DFT results

[PBEsol+U] PdFeCl4 (I-4), ↑↑↓↓: largest local spin magnetic moment μ_spin = 3.553 μ_B, energy relative to the FM-initialized state = -1.550 meV per Fe atom
[HSE12s] LuTaSe4 (P2/c), at 2 GPa: calculated minimum direct energy gap = 1.197 eV
[DFT-HSE06] ytterbium oxysulfide (Yb2O2S) (P-3m1) (remark: doubtful: two programs disagree under PBEsol; 4f levels left out): calculated bandgap = 4.16 eV
[DFT-r2SCAN] Ac2SeTeBr2 (P-3m1): calculated minimum direct energy gap = 1.053 eV
[DFT-PBEsol] BaMn2Sn2 (I4/mmm): net magnetic moment μ = 0.00 μ_B/atom
[rev-vdW-DF2] CdSnSSe (P6_3mc): photon energy at which the absorption coefficient reaches 10 μm⁻¹ = 1.568 eV, optical reflectance for 589 nm light = 29.27 %, optical constant n at 589 nm = 3.122, extinction coefficient at 589 nm = 0.816, optical constant n at 193 nm = 1.479, extinction coefficient at 193 nm = 2.052
[vdW-DF-cx] C6H6INO (P21), at 0.5 GPa: calculated minimum direct energy gap = 3.416 eV
[DFT-r2SCAN] RhSn2 (I4/mcm), +1% equibiaxial strain in (110): average volume per atom = 20.0 Å³/atom [experiment: unstrained RhSn2 (I4/mcm): volume 19.25 Å³/atom (diffraction)]
[AM05+U] Eu2Zn7Al (P-4m2), +2% uniaxial strain along [110]: net magnetic moment μ = 1.43 μ_B/atom
[rVV10] C8H8Br4 (P2_1/c), under biaxial strain of +2.25% in the (001) plane, other dimensions fixed: reciprocal of the direction-averaged inverse hole effective mass = 1.581 mₑ, E(ε) − E(0) = 1.240 meV atom⁻¹, mean in-plane normal stress in the tension-positive convention = 0.654 GPa
[DFT-PBEsol] H4FeO2Br2 (C2/m), ↑↓↑↓ spin order: average distance from each atom to its closest neighbor = 1.391 Å
[DFT-r2SCAN] Ag3CuBr8 (R-3m), at 2 GPa: optical reflectance for 589 nm light = 33.52 %, optical constant n at 589 nm = 1.110, extinction coefficient at 589 nm = 1.492, optical constant n at 193 nm = 2.193, extinction coefficient at 193 nm = 0.652
[optB88-vdW] palladium diselenide (PdSe2) (Pnnm): average volume per atom = 21.3 Å³/atom [experiment: PdSe2 (Pbca): volume 21.20 Å³/atom (diffraction)]
[DFT-PBEsol] platinum(II) sulfide (PtS) (F-43m): density of states within about 0.2 eV of the Fermi energy = 0.880 states/eV per atom, average v_F = 6.090 10⁵ m/s, energy relative to the P42/mmc phase = 459.2 meV atom⁻¹
[PET-OMat-S (machine-learned potential)] magnesium tantalate (MgTa2O6) (Cmmm): Hill-averaged shear modulus G_H = 88.44 GPa, VRH-averaged elastic modulus E = 227.3 GPa, Poisson's ratio (Voigt–Reuss–Hill average) = 0.285, polycrystalline longitudinal sound velocity = 6.250 km s⁻¹, transverse elastic wave velocity in the polycrystal = 3.426 km s⁻¹, Debye temperature (elastic) = 499.4 K
[vdW-DF2] LiFeBr2I2 (C2): net magnetic moment μ = 0.00 μ_B/atom